Within DFT-PBEsol, the (101) surface of GaBaSbF (P4/nmm) (8.3 Å slab) is found to have an ionization potential (IP) of 3.96 eV.

The (110) surface of Ru2RhAl3 (P4/mmm) (8.4 Å film) was studied in r²SCAN+D3(BJ), where its near-Fermi-level density of states (DOS, window half-width ≈ 0.2 eV) equals 0.669 states/eV per atom.

Within DFT-r2SCAN, half-Heusler RhZrSb is found to have a lattice parameter a of 6.298 Å. Measurements on it find a = 6.261 Å.

Hf3Zr3GeSi2 (P-62m) was studied in DFT-HSE06, where its near-Fermi-level density of states (DOS, window half-width ≈ 0.4 eV) equals 0.395 states/eV per atom.

Within vdW-DF2, an atomically thin sheet of Sb3AsSe6 (P21/m) (2-layer-thick film) is found to have a reciprocal of the direction-averaged inverse hole effective mass of 0.609 m₀.

The (100) surface of Ga2Rh2Y (P4/nmm) (4.2 Å slab) was studied in DFT (LDA), where its workfunction equals 4.13 eV.

A cadmium substitutional on zirconium (Cd_Zr) (6-fold site) in AlZr3C2 MAX phase (P63/mmc) (1 out of 18) was studied in r²SCAN+SOC, where its near-Fermi-level density of states (DOS, window half-width ≈ 0.4 eV) equals 0.294 states/eV per atom.

A tin substitutional on germanium (Sn_Ge) (site 5 of 8) in Ge8S3Se4Te (Pm) (1 out of 16) was studied in rVV10, where its calculated largest eigenvalue gap in the neighborhood of the Fermi level equals 0.854 eV and its calculated HOMO-LUMO gap equals 0.854 eV.